DFT results

When a phosphorus-for-carbon substitution (next to 3 Mo and 1 Si) in MoSiC2 in P63mc (1 in 16) is calculated with r2SCAN meta-GGA (remark: doubtful: the average over energy may be far from the value at the Fermi level itself, and can even change the other way), the density of states within about 0.4 eV of the Fermi level is 0.412 states/eV per atom.

We ran DFT (PBEsol) on KLaFeTaO6 in P4mm (remark: not the ground state) and found that its density of states within about 0.4 eV of the Fermi level is 0.301 states/eV per atom, its spin polarisation near the Fermi level is -46.21 % and its largest spin moment on one atom is 2.680 μB.

We ran PBE0 on scandium tantalate in C2/c and found that its calculated widest gap near the Fermi level is 6.161 eV and its calculated gap between filled and empty levels is 6.161 eV.

We ran r2SCAN meta-GGA on corundum-type gallium oxide(0001) surface (9.0 Å film) and found that its ionization energy is 7.02 eV.

When TiNiSi2(100) surface in Pmn21 (3.8 Å film) is calculated with revPBE (remark: doubtful: it includes the strain energy of another functional's geometry), the surface energy is 1.28 J/m2.

When an indium-for-germanium substitution (site 5 of 7) in ordered Ge0.875Sn0.125 in P3m1 (3.57% In) is calculated with DFT (PBEsol), the lattice constant a is 4.105 Å, the lattice constant c is 13.51 Å, the mean distance from the doped site to its 4 nearest neighbours is 2.573 Å and the change in volume per atom is 1.315 %.

We ran DFT (PBE) on neutral titanium on the platinum site in TiPtSi in F-43m (24-atom cell) (remark: doubtful) and found that its net spin moment of the cell is 4 μB.

When a neutral missing silicon atom (site 3 of 5) in ordered PbGe2.5Si2.5 in P3m1 (36-atom cell, from the pure elements) is calculated with TPSS (remark: doubtful: it includes the strain energy of another functional's geometry), the defect formation energy is 2.51 eV.

We ran DFT (PBEsol) on an antimony-for-phosphorus substitution in filled skutterudite LaOs4P12 in Im-3 (1 in 24) and found that its substitution energy is 1.55 eV.

When Co4NiSi10 in C2/m is calculated with DFT (PBE), the density of states within about 0.4 eV of the Fermi level is 0.289 states/eV per atom.

When a (110)-cut slab of SrCd (about 11 Å thick) is calculated with DFT (PBEsol), the density of states within about 0.2 eV of the Fermi level is 0.909 states/eV per atom.

When Te substituting for I in NaI in Fm-3m (1 in 16) is calculated with DFT (PBE), the calculated widest gap near the Fermi level is 3.083 eV and the calculated gap between filled and empty levels is 0.000 eV. Measurements on undoped NaI (Fm-3m) find a band gap of 5.8 eV.

We ran r2SCAN+D3(BJ)-ATM on Hf2ZrSe6 in C2/m and found that its calculated band gap is 0.47 eV.

We ran LDA (VWN) on a gold-for-ruthenium substitution in GdRu2Si2 in I4/mmm (25% Au) and found that its density of states within about 0.4 eV of the Fermi level is 0.625 states/eV per atom, its spin polarisation near the Fermi level is -19.12 %, its net spin moment of the cell is 14 μB and its largest spin moment on one atom is 6.919 μB.

When Ga2AlAs3(010) surface in Cm (18.1 Å film) is calculated with HSE06@PBE, the calculated band gap is 1.50 eV.

We ran DFT (PBEsol) on Ta4VC5(010) surface in Immm (6.6 Å film) and found that its surface energy is 1.73 J/m2.

When a sheet of Hf3Se5Te in R3 (1 layer) is calculated with PBE+D3(BJ), the mean distance to the nearest neighbour is 2.695 Å, the height between the outermost atoms is 3.432 Å and the lattice constant a is 6.518 Å.

When TiNbO4(010) surface in Cmmm (10.1 Å film) is calculated with SevenNet-0 (machine-learned potential), the surface energy is 0.61 J/m2.

When In2GaP2As(010) surface in Imm2 (18.4 Å film) is calculated with r2SCAN meta-GGA, the calculated band gap is 1.16 eV.

We ran DFT (PBE) on NbSiC2(11-20) surface in R3m (9.6 Å film) and found that its work function is 3.94 eV.

We ran DFT (PBE) on a cadmium-for-indium substitution in CuAu-type In0.5Ga0.5P (1 in 8) and found that its lattice constant a is 4.029 Å, its lattice constant c is 5.785 Å, its mean distance from the doped site to its 4 nearest neighbours is 2.547 Å and its change in volume per atom is -0.251 %.

When portlandite (CaH2O2) is calculated with r2SCAN+D3(BJ), the volume is 10.5 Å³/atom. In the lab, it shows a volume of 11.04 Å³/atom (diffraction).

We ran HSE06@PBE on chalcopyrite silver indium telluride(110) surface (9.1 Å film) and found that its ionization energy is 5.66 eV.

We ran DFT (PBE) on In2GaNAs2 in Imm2 and found that its density of states within about 0.2 eV of the Fermi level is 0.106 states/eV per atom.